1. Y2Pd3P (space group Fmmm): r2SCAN lightness (L*) 79, CIELAB a* (+ red, − green) 1, b* coordinate in CIELAB colour space 10, C* 10
2. BaMgPt (space group #129): r2SCAN stiffness coefficient c11 72.3 GPa, stiffness coefficient c12 23.4 GPa, stiffness coefficient c13 27.2 GPa, stiffness coefficient c33 29.3 GPa, stiffness coefficient c44 20.1 GPa, stiffness coefficient c66 21.0 GPa
3. Li2CrPaSe4 (space group #10): r2SCAN magnetic moment per atom 0.62 μB per atom
4. La4Mg3Al (space group #166): r2SCAN bare conduction-electron plasma energy E_p 2.48 eV, unscreened plasma energy (minimum over polarisation directions) 2.28 eV, lowest plasmon energy ħω_pl 5.00 eV, plasmonic FOM (−Re ε/Im ε) at 633 nm 0.23, opaque-surface solar absorptance α_sol 40 %, visible light transmittance of a 10 nm film 22 %
5. Zn3TeS2 (space group #9): HSE06 computed energy band gap 2.58 eV
6. HgBF4 (space group #12): r2SCAN+rVV10 E_f -2.55 eV/atom
7. thallium dihydrogen phosphate (space group #14): r2SCAN dE_g/dP 27.4 meV/GPa, computed derivative of the band gap with respect to ln V -0.74 eV, computed a_V (lowest direct gap) -1.20 eV, B 27.1 GPa
8. SrRhBi2 (space group #63): r2SCAN+rVV10 mean atomic volume 28.3 A^3/atom
9. SrLa2Ag2Al7 (space group #166): r2SCAN reflectance at 450 nm 60 %, reflectance at 550 nm 62 %, reflectance at 633 nm 62 %, reflectance at 650 nm 62 %
10. ordered Ba0.5Sr0.5Zn (space group #123): r2SCAN magnitude of C_Q(Sr) 10.5 MHz, highest-frequency Sr NQR line 1.75 MHz, zinc electric field gradient (V_zz) -0.21 ×10²¹ V/m², (V_xx − V_yy)/V_zz at the Zn site 0.00, magnitude of C_Q(Zn) 0.608 MHz, highest-frequency Zn NQR line 0.182 MHz
11. Mg2Cr3O8 (space group #2): r2SCAN+U magnesium electric field gradient (V_zz) 1.18 ×10²¹ V/m², (V_xx − V_yy)/V_zz at the Mg site 0.41, magnitude of C_Q(Mg) 5.69 MHz, highest-frequency Mg NQR line 1.65 MHz
12. KCdPaCl6 (space group #163): r2SCAN+rVV10 average K Bader charge 0.86 e, average Cd Bader charge 0.85 e, average Pa Bader charge 2.44 e, average Cl Bader charge -0.69 e
13. InMo3Te3 (space group P63/m): r2SCAN+rVV10 bulk modulus K 42 GPa
14. ScHf2Zn9 (space group R-3m): r2SCAN E_f -0.28 eV/atom
15. Ba2La2Si4O13 (space group P-1): r2SCAN mean atomic volume 14.1 A^3/atom
16. TbAgSe2 (space group #109): r2SCAN volumetric mass density 7.09 g/cc; vs experiment: TbAgSe2 (tetragonal, AgYbS2 type, I41md): density 7.17 g/cm³ (X-ray)
17. CsBaPO4 (space group P21/m): r2SCAN ⟨V_Bader⟩(Cs) 37.1 Å3, ⟨V_Bader⟩(Ba) 24.9 Å3, ⟨V_Bader⟩(P) 2.9 Å3, ⟨V_Bader⟩(O) 17.9 Å3
18. C14H6Cl2F4N6 (space group #14): r2SCAN+rVV10 shifted to the HSE06 gap long-wavelength refractive index 2.01, ε_∞ 4.05, n(589 nm) 2.35, Δn(λ → ∞) 0.619, refractive-index anisotropy at 589 nm 1.045, photon energy hν at the 1 per micron onset of direct absorption 2.66 eV
19. RhPd2Zn5 (space group #139): r2SCAN optical dielectric constant (real part, 633 nm) -8.9, Im(ε) at 633 nm 14
20. FeNbO4 (space group C2/m): r2SCAN+U computed smallest direct band-gap energy E_g,dir 2.83 eV; vs experiment: FeNbO4 (alloy, Pbcn): band gap 2.08 eV (photoelectrochemical spectral response)
21. Cs2FeTe3 (space group #63): r2SCAN+rVV10 E_f -0.75 eV/atom
22. CsPbFe2Br8 (space group #8): r2SCAN+U+rVV10 m_h* (∥ a) 14 mₑ, m_h* along b 20 mₑ
23. V4Au2CN (space group #164): r2SCAN stiffness coefficient c11 325 GPa, stiffness coefficient c12 118 GPa, stiffness coefficient c13 132 GPa, stiffness coefficient c33 326 GPa, stiffness coefficient c44 72.8 GPa, stiffness coefficient c14 -6.2 GPa
24. ZrSn2F8 (space group C2/m): r2SCAN+rVV10 CBM effective mass 6.80 mₑ